First-principles data

Crystal, Symmetry, System, Method, Volume per atom [A^3/atom], experiment
Cs2Rb2Br3I, "Cmmm, No. 65", -, r²SCAN, 47.8, -
RhSb, P63/mmc, -, vdW-DF, 20.9, RhSb (Pnma): volume = 18.26 Å³/atom (diffraction)
ScIn3GaN5, "R3m, No. 160", -, r2SCAN+rVV10, 14.4, -
GaAl3N3P, Amm2, -, r²SCAN, 12.7, -
YZnGa2Al4, "P4/mmm, No. 123", -, MACE-MPA-0 (machine-learned potential), 18.6, -
TiTa2C3, "Immm, No. 71", -, WC, 10.7, -
Ni2AuSn, "Cmcm, No. 63", -, r²SCAN, 14.5, -
SnGe2Si2C, P1, -, r²SCAN, 19.2, -
strontium dihydride, "Fm-3m, No. 225", -, r²SCAN, 16.8, "SrH2 (Pnma): volume = 14.93 Å³/atom (293 K, diffraction)"
Ge4Si3C, "Pm, No. 6", -, HSE12, 18.5, -
NbCo2Cu, "Fm-3m, No. 225", (001) in-plane biaxial strain of -1.5%, GGA-PBEsol, 12.0, -
HgPtCl6, "C2/m, No. 12", -, MACE-MPA-0+D3(BJ) (machine-learned potential), 25.0, -